Within r2SCAN+D3(BJ), triclinic CsTaOBrCl$_{3}$ (space group P1) is found to have an atomic volume of 27.4 Å³/atom.
tetragonal PbSr$_{3}$S$_{4}$ (space group P4/mmm) was studied in LDA, where its atomic volume equals 25.6 Å³/atom.
CaFAt (space group P4/nmm) was studied in rev-vdW-DF2, where its atomic volume equals 26.2 Å³/atom.
trigonal Sr$_{3}$Ag$_{2}$Zn$_{2}$P$_{4}$ (space group P$\bar{3}$m1) was studied in r2SCAN, where its atomic volume equals 22.3 Å³/atom.
tetragonal LuNi$_{2}$B$_{2}$C (space group I4/mmm) (under uniaxial strain of +1.5% in the [001] direction) was studied in SCAN, where its atomic volume equals 10.4 Å³/atom.
orthorhombic MgCdTe$_{2}$ (space group Amm2) was studied in rev-vdW-DF2, where its atomic volume equals 34.7 Å³/atom.
monoclinic In$_{6}$Al$_{2}$Sb$_{5}$As$_{3}$ (space group Cm) was studied in HSE06, where its atomic volume equals 30.9 Å³/atom.
trigonal BaLaNi$_{2}$As$_{2}$ (space group P$\bar{3}$m1) was studied in r2SCAN, where its atomic volume equals 22.2 Å³/atom.
Zr2TiC3 (space group Immm) was studied in r2SCAN, where its atomic volume equals 12.2 Å³/atom.
Sn4S3Te (space group C2/m) was studied in LDA, where its atomic volume equals 25.1 Å³/atom.
Within HSE06, triclinic K$_{3}$ZnF$_{6}$ (space group P$\bar{1}$) is found to have an atomic volume of 16.8 Å³/atom.
PtNiCuAl3 (space group P3m1) was studied in r2SCAN, where its atomic volume equals 13.0 Å³/atom.
Within r2SCAN, tetragonal SrScSb (space group I4/mmm) is found to have an atomic volume of 30.4 Å³/atom.
Within GFN1-xTB (tight binding), rhombohedral Ga$_{2}$N (space group R$\bar{3}$m) is found to have an atomic volume of 15.7 Å³/atom.
Within HSE06, cubic AuZn$_{3}$ (space group Pm$\bar{3}$m) is found to have an atomic volume of 15.3 Å³/atom. Experimentally, AuZn3 (Pm-3n) has a volume of 15.43 Å³/atom (diffraction).
Within HSE06, cubic MgIn$_{3}$O (space group Pm$\bar{3}$m) is found to have an atomic volume of 22.5 Å³/atom.
Within PET-OMat-S (machine-learned potential), BaLaNaS3 (space group Cmcm) is found to have an atomic volume of 27.8 Å³/atom.
AuInS2 (space group I-42d) was studied in PBEsol, where its atomic volume equals 23.6 Å³/atom.
Within PBEsol, Ga4C2SSe (space group I-4) (remark: doubtful: two programs disagree under PBEsol) is found to have an atomic volume of 16.2 Å³/atom.
Sr3V2O8 (space group R-3m) (-2.4% biaxial strain in the (0001) plane) was studied in PBEsol, where its atomic volume equals 13.4 Å³/atom. Experimentally, unstrained Sr3V2O8 (R-3m) has a volume of 14.10 Å³/atom (diffraction).
Within r2SCAN+SOC, Y3AsTe2 (space group P-3m1) (+0.75% biaxial strain in the (0001) plane) is found to have an atomic volume of 27.9 Å³/atom.
AgCuGa2Te3S (space group Cm) (-1.5% biaxial strain in the (001) plane) was studied in HISS, where its atomic volume equals 26.0 Å³/atom.
Within HSE06+D3(BJ), monoclinic In$_{2}$Ga$_{2}$Se$_{3}$Te (space group Cm) ((100)-plane biaxial strain: -1%) is found to have an atomic volume of 26.7 Å³/atom.
monoclinic GdSbO$_{4}$ (space group P2/c) was studied in r2SCAN, where its atomic volume equals 12.9 Å³/atom.
Within PET-OMAD-S (machine-learned potential), MgZnS2 (space group I-42d) is found to have an atomic volume of 20.8 Å³/atom.
tetragonal HfSbBi (space group P4/nmm) was studied in mBEEF, where its atomic volume equals 25.1 Å³/atom.
In2B2N3As (space group Pmm2) was studied in BEEF-vdW, where its atomic volume equals 13.9 Å³/atom.
Within r2SCAN+D3(BJ), cubic Cu$_{3}$Ga (space group Pm$\bar{3}$m) is found to have an atomic volume of 12.0 Å³/atom.
Within PBEsol, Al5C3N (space group P63mc) (+0.5% uniaxial strain along [11-20]) is found to have an atomic volume of 11.3 Å³/atom. When unstrained Al5C3N (P63mc) is measured, the volume is 11.22 Å³/atom (diffraction).
hexagonal ScHBrI (space group P6$_{3}$mc) was studied in r2SCAN+rVV10, where its atomic volume equals 21.5 Å³/atom.
Within PET-OMAD-S (machine-learned potential), rhombohedral MgZnC$_{2}$N$_{4}$ (space group R$\bar{3}$m) (1:1 superlattice) is found to have an atomic volume of 10.7 Å³/atom.
ceria (CeO2) (space group Fm-3m) (+0.75% uniaxial strain along [001]) was studied in r2SCAN, where its atomic volume equals 13.4 Å³/atom. As measured, unstrained CeO2 (Fm-3m) has a volume of 13.18 Å³/atom (298 K, diffraction).